We ran PET-OMat-S (machine-learned potential) on Ta₇V in Pmmm, #47 (-1.6% biaxial strain in the (100) plane) and found that its total energy per atom referenced to zero strain is 5.232 meV/atom and its mean in-plane stress σ_∥ (positive = tensile) is -3.090 GPa.

When Ba₂Sr₂LiZn in Amm2, #38 is calculated with vdW-DF2, the calculated E_g is 0.00 eV.

When MnPtO₃ in R3̄, #148 is calculated with DFT (PBEsol), the mean atomic volume is 11.1 Å³ per atom.

When Pb₃SnSeTe₂S in Fmm2, #42 is calculated with r2SCAN50 (remark: doubtful: the cells may differ in a second way, such as a distortion that only some of them made, so their differences needn't come from the stated change), the calculated E_g is 2.38 eV.

We ran BEEF-vdW on TaRu in Imma, #74 (remark: doubtful: it includes the strain energy of another functional's geometry) and found that its heat of formation is -0.24 eV per atom.

We ran WC on Mg₂LuBiO₆ in R3, #146 and found that its orientationally averaged effective hole mass (harmonic average) is 2.923 m0.

When PdPtS₄ in Pca2₁, #29 is calculated with r2SCAN meta-GGA, the mean atomic volume is 17.1 Å³ per atom.

We ran SevenNet-0 (machine-learned potential) on Ti₂GaC in R3m, #160 (-1% uniaxial strain along [1-100]) and found that its mean atomic volume is 13.8 Å³ per atom.

We ran r2SCAN meta-GGA on CuNbO3 in P21/c (+1.6% biaxial strain in the (100) plane) (remark: doubtful: two programs disagree under PBEsol) and found that its power reflection coefficient at 589 nm is 32.49 % and its k at 589 nm is 1.339.

We ran HSE12 on Ni₃SbI₃ in Pm, #6 (on the lattice of Zn3SbI3) (remark: doubtful) and found that its largest local spin magnetic moment μ_spin is 1.563 μ_B.

We ran OFR2 on Y₆In₂CN in P4/mmm, #123 and found that its heat of formation is -0.94 eV per atom.

We ran PET-OMat-S (machine-learned potential) on PbSnTe₂ in Pmm2, #25 and found that its mean atomic volume is 34.5 Å³ per atom.

When Hf6Sb2As in P-62m is calculated with rev-vdW-DF2, the DOS within ~0.2 eV of E_F is 0.818 states/eV per atom.

We ran r2SCAN meta-GGA on RuRhNi3Al5 in P4mm and found that its crystal density is 6.910 g/cm^3, its mean NN distance is 2.512 angstrom, its unit-cell parameter a is 2.938 angstrom, its unit-cell edge length c is 14.33 angstrom and its ⟨d_NN⟩ (Rh site, 14-fold coordination) is 2.734 angstrom.

We ran PBEsol+DMFT on FeRuIr₄ in P2/m, #10 and found that its largest long-lived d-shell local moment in the paramagnetic state is 1.154 μ_B, its largest instantaneous d-electron local moment is 2.149 μ_B and its m*/m_band is 1.577.

We ran r2SCAN meta-GGA on Pb₂Ge₃C in P3m1, #156 and found that its mean atomic volume is 24.4 Å³ per atom.

When Ge₂Si₂C in Imm2, #44 (at 4 GPa) is calculated with GFN1-xTB (tight binding), the calculated E_g is 0.00 eV.

We ran DFT-LDA on C₃Br₅AuClN in P2₁/m, #11 (remark: doubtful: the cell's symmetry or starting geometry may have kept it from a lower structure) and found that its calculated min. direct gap is 2.436 eV.

Experimentally, SO2 (Aea2) at ambient pressure has a volume of 18.45 Å³/atom (143 K, diffraction). When SO₂ in Aea2, #41 (at 2 GPa) is calculated with PET-MAD-S 1.6+D3(BJ) (machine-learned potential), the mean atomic volume is 15.5 Å³ per atom.

We ran MACE-MPA-0 (machine-learned potential) on Cr₅Te₆Se₂ in C2/m, #12 and found that its heat of formation is -0.32 eV per atom.

We ran r2SCAN meta-GGA on Fe2PtCu8 in C2/m and found that its mean atomic volume is 12.0 Å³ per atom.

We ran SevenNet-0 (machine-learned potential) on Nb7Rh6 in R-3m and found that its compression modulus is 201 GPa.

When YZnIn in C2/m, #12 is calculated with DFT (PBEsol), the mean atomic volume is 21.8 Å³ per atom.

We ran HSE06 hybrid DFT on Ag₅In₃ in C2/m, #12 (remark: doubtful: the cells may differ in a second way, such as a distortion that only some of them made, so their differences needn't come from the stated change) and found that its DOS within ~0.2 eV of E_F is 0.247 states/eV per atom.

When CdCuTiSe₄ in I4̄, #82 is calculated with PET-MAD-S 1.6 (machine-learned potential), the mean atomic volume is 25.7 Å³ per atom.

When Cr4AgCdSe8 in F-43m is calculated with HSE06 hybrid DFT, the magnetization M is 0.80 μ_B/atom.

When Pt2CuAl4 in I4/mmm is calculated with EAM (force field), the compression modulus is 107 GPa.

We ran MS2 on CoSn in Pm3̄m, #221 and found that its magnetization M is 0.48 μ_B/atom.

When HfZr₂N in Cmmm, #65 is calculated with DFT (PBEsol), the DOS within ~0.2 eV of E_F is 0.503 states/eV per atom, the mean magnitude of the group velocity on the Fermi surface is 4.068 10⁵ m/s, the Hill shear modulus is 59.66 GPa, the polycrystalline Young's modulus (Hill) is 155.0 GPa, the Hill-averaged Poisson ratio is 0.299 and the aggregate compressional wave velocity V_P is 4.809 km/s.

When NaLiGeTeO₆ in R3, #146 (-1% biaxial strain in the (0001) plane) is calculated with GLLB-SC, the calculated E_g is 6.42 eV.

We ran SevenNet-l3i5 (machine-learned potential) on SnGe4O5 in C2/m (remark: doubtful: it relaxed to a cell whose proportions differ from the given one's by over 8%) and found that its mean atomic volume is 13.6 Å³ per atom.

We ran PET-MAD-S 1.6 (machine-learned potential) on In₅GaP₃Sb₃ in P3m1, #156 (+2.4% uniaxial strain along [0001]) and found that its total energy per atom referenced to zero strain is 4.570 meV/atom and its uniaxial stress (+ tensile, − compressive) is 2.106 GPa.